DFT results

LDA predicts that Cd2Al3GaS8 [C2] (remark: doubtful) has a directionally averaged hole effective mass (harmonic mean) of 0.969 m_0.

MACE-MPA-0+D3(BJ) (machine-learned potential) predicts that C<sub>5</sub>H<sub>4</sub>N<sub>2</sub>O<sub>2</sub> [P2<sub>1</sub>/m, No. 11] has a mean atomic volume of 10.3 Å³/atom. In the lab, C5H4N2O2 (P21/m) shows a volume of 10.17 Å³/atom (293 K, diffraction).